Calculated properties

Al1 B3 N4 in Pmm2, P = 1 GPa by DFT-LDA → direction-averaged hole mass mh (harmonic mean) 1.156 m₀
potassium silver selenide (K5AgSe3) in P-62m, (0001) biaxial strain, ε = +1.5% by GGA-PBEsol → length of lattice vector a 8.941 Å, cell parameter along the c axis 4.778 Å, crystal density 2.712 g cm⁻³, average nearest-neighbor distance ⟨dNN⟩ 2.975 Å, shortest center-to-vertex distance in the Ag coordination polyhedron 2.602 Å, largest Ag–ligand distance in the first coordination shell 2.602 Å
Li2TaOsO6 in R3 by GGA-PBEsol → electronic density of states at the Fermi level N(EF) 0.486 states/eV per atom, near-EF spin polarization 51.32 %
CaCu5-type YCo5, (0001) biaxial strain, ε = +2.25% by GGA-PBEsol → length of lattice vector a 4.947 Å, cell parameter along the c axis 3.824 Å, crystal density 7.859 g cm⁻³, average nearest-neighbor distance ⟨dNN⟩ 2.465 Å, shortest center-to-vertex distance in the Y coordination polyhedron 2.856 Å, largest Y–ligand distance in the first coordination shell 3.126 Å; vs experimental value: unstrained YCo5 (CaCu5 type, P6/mmm): a = 4.928, c = 3.992 Å; unstrained YCo5 (P6/mmm): density = 7.6 g/cm³ (X-ray density)
indium gallium aluminum oxide (In2GaAlO6) in Cm, (001) biaxial strain, ε = +3% by GGA-PBE (remark: doubtful) → direction-averaged hole mass mh (harmonic mean) 1.975 m₀
PbHgS2 in R-3m by rSCAN → formation energy -0.35 eV atom⁻¹
CdH2O2 in P-3m1 by rev-vdW-DF2 → CBM effective mass 0.31 m₀
Au3Ag3Bi2 intermetallic in Pmm2 by GGA-PBEsol → crystal density 13.57 g cm⁻³, average nearest-neighbor distance ⟨dNN⟩ 2.867 Å, length of lattice vector a 3.236 Å, unit cell dimension b 9.216 Å, cell parameter along the c axis 5.467 Å, ⟨d⟩ from the Bi site to its 12 NNs 3.153 Å
Ga2AlPAs2 in I-4m2, +0.75% uniaxial strain along [100] by PET-OMAD-S+D3(BJ) (machine-learned potential) → atomic volume 21.3 Å^3/atom
scandium gallium nitride (Sc5GaN6) in P-6m2 by AM05 → calculated direct gap Eg,dir 1.567 eV
scandium indium aluminum nitride (ScIn2AlN4) in Pmmm by r2SCAN+D3(BJ)-ATM → atomic volume 11.3 Å^3/atom
iron lead tantalum oxide (FePb2TaO6) in Pmma by GGA-PBEsol (remark: not the ground state) → largest on-site spin moment 3.574 μB, energy relative to the ordered C2/m structure 14.26 meV per atom; vs experimental value: FePb2TaO6 (alloy, R3m): ordered moment = 3.08 μB (for Fe, 10 K, neutron powder diffraction)